Simulation summary

Ca2NH (Fd-3m) by r²SCAN+D3(BJ) → atomic volume 16 A^3/atom [lab value: volume = 16.28 Å³/atom (293 K, diffraction)]